First-principles data

| Formula | Symmetry | Case | Functional | Remark | Result | experimental value |
|---|---|---|---|---|---|---|
| Fe₃NiB₂ | Fmm2, No. 42 | - | WC | - | magnetic moment per atom 0.85 Bohr magnetons per atom | - |
| vacancy-ordered double perovskite Cs₂SnI₆ | - | -1.5% (001) biaxial strain | DFT-PBEsol | - | ρ 5.003 g cm⁻³; average nearest-neighbor distance ⟨d_NN⟩ 3.125 Å; shortest center-to-vertex distance in the I coordination polyhedron 2.864 Å; maximum first-shell bond length around iodine 2.878 Å; strain perpendicular to the (001) plane 1.809 % | - |
| InGa₂P₃ | Imm2, No. 44 | at a pressure of 1 GPa | DFT-PBEsol | - | atomic volume 21.5 A^3/atom | - |
| NiCdSb₃ | I4mm, No. 107 | - | PET-OMat-S (machine-learned potential) | doubtful: it includes the strain energy of another functional's geometry | heat of formation 0.20 eV per atom | - |
| YIn₂GaN₄ | I4/mmm, No. 139 | - | MACE-MPA-0 (machine-learned potential) | - | C44 105.6 GPa | - |
| Pd₃Ni₅Si₈ | Cm, No. 8 | - | PET-OMat-S (machine-learned potential) | - | atomic volume 13.3 A^3/atom | - |
| Ba₂ZrSnO₆ | P4/mmm, No. 123 | - | WC | - | calculated E_g (direct) 2.199 eV | BaZr0.5Sn0.5O3 (alloy, Pm-3m): band gap 4.2 eV (UV-vis diffuse reflectance at room temperature) |
| TaZrS₄ | P-6m2, No. 187 | - | PBE+D3(BJ) | - | heat of formation -1.31 eV per atom | - |
| InGaSeTe | R3m, No. 160 | -1.5% (0001) biaxial strain | LDA (VWN) | - | calculated E_g (direct) 0.459 eV | - |
| W₂Mo₂S₇Se | P3m1, No. 156 | - | PBE+D3(BJ) | - | calculated energy band gap 0.64 eV | - |
| Sr₂TiMnO₆ | P4/mmm, No. 123 | -0.8% (001) biaxial strain | DFT-PBEsol | not the ground state | calculated energy band gap 0.00 eV | - |
| NbIrGe | Pnma, No. 62 | biaxially strained by +1.5% in the (001) plane, cell otherwise fixed | DFT-PBE | - | N(E) within ~0.4 eV of E_F 0.514 states/eV per atom; total energy per atom referenced to zero strain 9.972 meV per atom; average of the two in-plane principal stresses (tension taken as positive) 6.713 GPa | - |